Within r²SCAN, a 2D sheet of ordered Hf0.5Ti0.5S2 (in the HfTiSe4 lattice) is found to have a valence band maximum below the vacuum level of 6.73 eV.
PtCu3 (space group P4/mmm, #123) was studied in PET-OMat-S (machine-learned potential), where its formation energy equals -0.09 eV/atom. In experiments on PtCu3 (Pm-3m), the formation enthalpy is -43.2 kJ/mol.
Nb2CN (space group P-3m1) (P-3m1 order with 8% unlike pairs) was studied in GGA-PBEsol, where its atomic volume equals 10.7 Å^3/atom.
Cu2CdSnO4 (space group C2/m, #12) ((001) biaxial strain, ε = -0.75%) was studied in r²SCAN, where its calculated bandgap energy equals 0.48 eV.
ordered In0.5Ga0.5S (space group R3m, #160) was studied in MACE-MPA-0+D3(BJ) (machine-learned potential) (remark: without LO-TO splitting), where its highest optical phonon frequency at Γ equals 322 1/cm.
rock-salt silver iodide was studied in GFN1-xTB (tight binding), where its atomic volume equals 28.9 Å^3/atom. Measurements on AgI (P6mm) find a volume of 34.45 Å³/atom (diffraction).
ordered CdS0.5Se0.5 (space group R3m, #160) was studied in DFT-LDA, where its atomic volume equals 25.9 Å^3/atom.
FePd (space group P3m1) was studied in MEAM (force field), where its atomic volume equals 13.5 Å^3/atom.
GeSSe (space group Cc, #9) was studied in HSE06+D3(BJ) (remark: doubtful: it includes the strain energy of another functional's geometry), where its relative energy vs. I212121 ordering equals -0.684 meV/atom.
Within GGA-PBEsol, GeSi3O8 (space group Pmmm) (-1% uniaxial strain along [001]) is found to have an atomic volume of 8.2 Å^3/atom.
Ru3PtNi3Ge4 (space group P3m1, #156) was studied in GGA-PBEsol, where its atomic volume equals 13.7 Å^3/atom.
Within SevenNet-l3i5 (machine-learned potential), La2FeAlO6 (space group R-3, #148) ((0001) biaxial strain, ε = +3%) is found to have a total energy per atom referenced to zero strain of 21.87 meV/atom and a mean in-plane normal stress in the tension-positive convention of 9.646 GPa.
GdGa (space group Cmcm, #63) was studied in GGA-PBEsol, where its unit-cell parameter a equals 4.258 angstrom, its cell length b equals 10.90 angstrom, its c-axis lattice parameter equals 4.085 angstrom, its ρ_calc equals 7.951 g cm⁻³, its average nearest-neighbor distance equals 2.814 angstrom and its minimum first-shell distance around Gd equals 3.046 angstrom. In the lab, it shows a = 4.339, b = 11.01, c = 4.106 Å (on the paper's own axes).
RbAgO (space group I4/mmm, #139) ((100) biaxial strain, ε = -0.5%) was studied in PBE0@PBE, where its calculated lowest direct band-gap energy E_dir equals 3.708 eV.
Within GGA-PBE, LuGa2AlO6 (space group R3, #146) (ordered, space group R3, 100% unlike pairs) is found to have a calculated bandgap energy of 3.02 eV.
CoCu2Sn (space group P4mm, #99) was studied in PW91, where its mean density of states in a window of roughly ±0.2 eV centred on EF equals 0.585 states/eV per atom, its ⟨vF⟩ equals 4.061 10⁵ m/s, its spin polarization near EF equals -12.29 % and its maximum spin magnetic moment on a single atom equals 0.748 Bohr magnetons.
antimony sulfide (space group C2/m, #12) was studied in PBE+D3(BJ), where its atomic volume equals 23.8 Å^3/atom. In the lab, Sb2S3 (Pnma) shows a volume of 24.30 Å³/atom (diffraction).
Within GGA-PBE, GeNbAsO6 (space group P312) (remark: doubtful) is found to have an average ε∞ of 6.150 and a zero-frequency electronic refractive index (directional average) of 2.480.
Within GGA-PBE, ScAg2 (space group I4/mmm, #139) (+1% uniaxial strain parallel to [110]) is found to have an atomic volume of 19.1 Å^3/atom.
Pb2TiSnO6 (space group Amm2, #38) was studied in GGA-PBEsol, where its me* equals 0.35 m0.
Ca2Si3C (space group R32) (+2.4% uniaxial strain along [1-100], other dimensions held) was studied in GGA-PBE, where its mean density of states in a window of roughly ±0.4 eV centred on EF equals 0.312 states/eV per atom, its total energy per atom referenced to zero strain equals 4.013 meV/atom and its uniaxial tensile stress (negative in compression) equals 2.933 GPa.
Within HSE06@PBE, K3TaO8 (space group I-42m) (+0.75% biaxial strain in the (001) plane) is found to have a calculated lowest direct band-gap energy E_dir of 5.778 eV.
CsAgF3 (space group I4/mcm, #140) ((100) biaxial strain, ε = -1.2%) was studied in GGA-PBE, where its calculated bandgap energy equals 0.00 eV.
Within DFT-LDA, wurtzite GaN (space group P63mc) is found to have an atomic volume of 11.5 Å^3/atom. When it is measured, the volume is 11.52 Å³/atom (diffraction).
V2NbMo2C5 (space group I4/mmm) was studied in PET-MAD-S 1.6 (machine-learned potential), where its elastic stiffness constant C44 equals 100.7 GPa.
Within GGA-PBE, NaBaLaTeO6 (space group F-43m) is found to have an atomic volume of 14.1 Å^3/atom.
Within GGA-PBE, V2Ni (space group Fm-3m) (at 6 GPa) is found to have a calculated bandgap energy of 0.00 eV.
TaVC2 (space group P-6m2, #187) was studied in GGA-PBE (remark: doubtful), where its ⟨vF⟩ equals 3.512 10⁵ m/s.
ordered Na0.5Li0.5S (space group P63/mmc, #194) was studied in WC, where its atomic volume equals 19.5 Å^3/atom.
Within DFT-LDA, Ge2Ga2Te5 (space group P-3m1, #164) ((0001) biaxial strain, ε = -2.4%) is found to have a mean in-plane normal stress in the tension-positive convention of -2.381 GPa.
w-boron nitride was studied in GGA-PBEsol (remark: without LO-TO splitting), where its highest optical phonon frequency at Γ equals 1117 1/cm. As measured, BN (hexagonal, P63/mmc) has a highest zone-centre phonon of 1370 cm⁻¹ (Lorentz oscillator parameters from literature infrared data).
NaTaSO2 (space group P4/mmm, #123) ((110) biaxial strain, ε = +2%) was studied in HSE06@PBE, where its calculated bandgap energy equals 2.50 eV.